Simulation summary

KSrCO3F (P-6m2); HSE06@PBE; computed smallest direct gap: 5.953 eV; vs experiment: optical gap 6.36 eV (single crystal, UV transmission cut-off wavelength)
MgZn3Se3Te (Amm2), +3% biaxial (001) strain at constant perpendicular cell length; DFT-PBEsol; lowest optical phonon at the zone centre (negative if imaginary): 51.66 cm⁻¹
NbGe2 (I4/mmm); rSCAN (remark: doubtful: it includes the strain energy of another functional's geometry); formation energy: -0.25 eV/atom; vs experiment: NbGe2 (P6222): formation enthalpy -20.8 kcal/mol (298 K)
BaAg2SiS4 (I222); DFT-PBEsol (remark: without LO-TO splitting); highest zone-center phonon frequency: 507 cm-1
TaNbAs2P2 (P-1); PET-MAD-S 1.6 (machine-learned potential); shear modulus (Hill average): 82.65 GPa; Young's modulus (Hill average): 204.0 GPa; highest zone-centre vibration of the computed cell: 339.9 cm⁻¹; energy of mixing from NbAsP and TaAsP in the C2/m structure: 1.195 meV/atom; Poisson's ratio (Hill average): 0.234; longitudinal speed of sound in a polycrystal: 5.511 km/s
MgPb2SnTeS3 (Pm); DFT-r2SCAN (remark: doubtful); mean electron effective mass: 0.23 m_e
CsPbBiI6 (P312); DFT-PBEsol; hole mass (harmonic mean over directions): 4.752 m_e; shear modulus (Hill average): 2.01 GPa; Young's modulus (Hill average): 5.47 GPa; elastic constant C11: 14.78 GPa; elastic constant C12: 10.34 GPa
Nb5TaIr2 (P-4m2); DFT-HSE06; computed band gap: 0.00 eV
RbBrF (I4/mmm); DFT-PBEsol; highest zone-centre vibration of the computed cell: 296.8 cm⁻¹
FeCr2S4 (C2/m); HSE03; computed band gap: 0.00 eV
orthorhombic PdGe; PET-MAD-S 1.6 (machine-learned potential); volume: 16.2 Å³/atom; vs experiment: volume 15.75 Å³/atom (diffraction)
TiRuIr6 (P4/mmm); MACE-MPA-0 (machine-learned potential) (remark: without LO-TO splitting); highest zone-center phonon frequency: 196 cm-1
Ti4Pt4In2BiSb (I-4); B1WC; volume: 19.6 Å³/atom
MnO2 (Pnnm), external pressure of 4.5 GPa; MACE-MPA-0 (machine-learned potential) (remark: doubtful; without LO-TO splitting); highest zone-center phonon frequency: 663 cm-1; vs experiment: MnO2 (lambda, delithiated spinel, Fd-3m) at ambient pressure: highest zone-centre phonon 640 cm⁻¹ (powder, ex situ Raman mapping)
Pb3CdSe3Te (R3m); MACE-MPA-0 (machine-learned potential); formation energy: -0.50 eV/atom
Ba3SrIn4N4 (I4mm); DFT-r2SCAN; density: 6.047 g/cm³; mean distance to the nearest neighbour: 2.285 Å; lattice constant a: 5.735 Å; lattice constant c: 16.95 Å; mean distance from Sr to its 5 nearest neighbours: 2.834 Å; mean distance from Ba to its 5 nearest neighbours: 2.846 Å
Pd3Ni3CuAu2In3 (P-1); DFT-HSE06; computed band gap: 0.00 eV
Sr2PdSn3 (Cm); MACE-MPA-0 (machine-learned potential); volume: 28.3 Å³/atom
NbRhGe (F-43m), +1% axial strain in the [110] direction; MS0; energy relative to the unstrained cell: 1.122 meV/atom; uniaxial stress, positive in tension: 2.115 GPa
YAg4Ga (F-43m); DFT-PBEsol; volume: 18.9 Å³/atom
Cd2Al2O5 (R3m); DFT-PBEsol; formation energy: -1.98 eV/atom
SrCa4Mg (P4/mmm); DFT-r2SCAN; formation energy: -0.01 eV/atom
Cs3RbCa4As2Sb2 (I4mm); DFT-r2SCAN; mean electronic relative permittivity: 5.485; long-wavelength refractive index (mean over directions): 2.342
Cs2VMnF6 (Fm-3m); SevenNet-0 (machine-learned potential) (remark: without LO-TO splitting); highest zone-center phonon frequency: 360 cm-1